WZnN₂ (P6₃mc)
functional: hybrid DFT (HSE06)
formation energy: -0.32 eV atom⁻¹

Li₅PS (P4/mmm)
functional: BEEF-vdW
calculated minimum direct band gap: 2.319 eV

Sn₂Cu (Fm3̄m), using the IrSn₂ cell parameters
functional: DFT (r2SCAN)
remark: without LO-TO splitting
highest Γ-point phonon frequency: 137 cm^-1

NiMoTi₂ (P4/mmm)
functional: hybrid DFT (HSE06)
formation energy: -0.24 eV atom⁻¹

Ta5Ru (Cmmm), +1.5% uniaxial strain along [100]
functional: DFT (r2SCAN)
wavenumber of the lowest-lying optical phonon at the Brillouin zone centre (negative if imaginary): 104.4 cm^-1

Zr₃S₄Te₂ (P3̄m1), under 3 GPa
functional: rVV10
N(E) within ~0.2 eV of EF: 0.282 states/eV per atom

PtIrW₂ (I4/mmm)
functional: DFT (r2SCAN)
resistivity ρ at 300 K: 16.4 μΩ-cm

Hg₃CdSe₃Te (R3m)
functional: DFT (r2SCAN)
volume per atom: 30.8 Å3/atom

Zn2HgO3 (R-3m)
functional: r2SCAN+D3(BJ)-ATM
remark: doubtful
directional harmonic mean hole mass ⟨1/mh*⟩⁻¹: 1.077 m0

PtSeSO₈ (Cm), -0.8% (010) biaxial strain
functional: HISS
calculated minimum direct band gap: 4.683 eV

InCdMoF₆ (P312)
functional: mBEEF
volume per atom: 18.8 Å3/atom

Ir₄Cu₃Ge₂ (P3̄m1)
functional: DFT (r2SCAN)
volume per atom: 13.3 Å3/atom

K5AuBr4 (C2/m)
functional: PET-OMAD-S (machine-learned potential)
volume per atom: 35.4 Å3/atom

RhIrScSi₂ (I4̄m2)
functional: AM05
volume per atom: 15.3 Å3/atom

Nowotny–Juza ZnLiN
functional: rSCAN
volume per atom: 9.6 Å3/atom
experiment: volume 9.67 Å³/atom (diffraction)

Pt₄La₄Sb₃As (Imm2)
functional: MACE-MPA-0 (machine-learned potential)
highest phonon frequency at q = 0 for the cell used in the calculation: 183.3 cm^-1

Cu₃Ge (Pm3̄m)
functional: DFT (r2SCAN)
N(E) within ~0.2 eV of EF: 0.302 states/eV per atom
mean carrier speed at the Fermi energy: 10.18 10⁵ m/s

PbPt₂Ti₂Si (R3m)
functional: PBEsol on HSE06 bands + SOC
300 K hole mobility μp, avg. over crystal directions: 84.08 cm²/Vs
mobility of holes parallel to the basal plane at T = 300 K: 122.7 cm²/Vs
hole drift mobility μp (∥ c, T = 300 K): 6.928 cm²/Vs

BiSF (P6₃mc)
functional: DFT (LDA)
volume per atom: 20.7 Å3/atom

BeHg3Te4 (I-42m)
functional: DFT (PBEsol)
wavenumber of the lowest-lying optical phonon at the Brillouin zone centre (negative if imaginary): 24.50 cm^-1

Bi₂ZnK₂Cs₂ (R3̄m)
functional: TPSS
remark: doubtful: it includes the strain energy of another functional's geometry
formation energy: -0.35 eV atom⁻¹

Pt2Zn5Au (I4/mmm)
functional: WC
calculated E_gap: 0.00 eV

CdMgGe₂As₄ (I4̄), +1% uniaxial strain parallel to [100]
functional: PBE0
wavenumber of the lowest-lying optical phonon at the Brillouin zone centre (negative if imaginary): 60.84 cm^-1

Al₂InSc₃N₆ (P3̄m1)
functional: SCAN0
calculated minimum direct band gap: 4.312 eV

Mn₂NbHf (P4/mmm)
functional: DFT (PBEsol)
elastic stiffness c12: 112.4 GPa
elastic stiffness c13: 116.2 GPa
elastic stiffness c33: 377.6 GPa
elastic stiffness c44: 59.38 GPa
highest spin moment of any atom: 0.264 Bohr magnetons
Poisson's ratio νH in the Hill approximation: 0.322

ordered HfAs₀.₅P₀.₅ (R3m)
functional: WC
N(E) within ~0.2 eV of EF: 0.142 states/eV per atom

Mg₃Te₂S (Cc), +0.75% (001) biaxial strain
functional: DFT (PBEsol)
E(ε) − E(0): 0.743 meV/atom
⟨σ∥⟩ (tension positive): 0.540 GPa

Ga₄N₃As (P3m1)
functional: N12
N(E) within ~0.2 eV of EF: 0.135 states/eV per atom

CH₂N₄ (P1)
functional: rVV10
calculated E_gap: 4.87 eV

AlCdB₄ (P6/mmm)
functional: TM
volume per atom: 9.5 Å3/atom

ReNa₃O₄ (I4̄2m)
functional: r2SCAN0
calculated minimum direct band gap: 4.205 eV

B₂Al₂P₃As (P3m1)
functional: DFT (r2SCAN)
formation energy: -0.27 eV atom⁻¹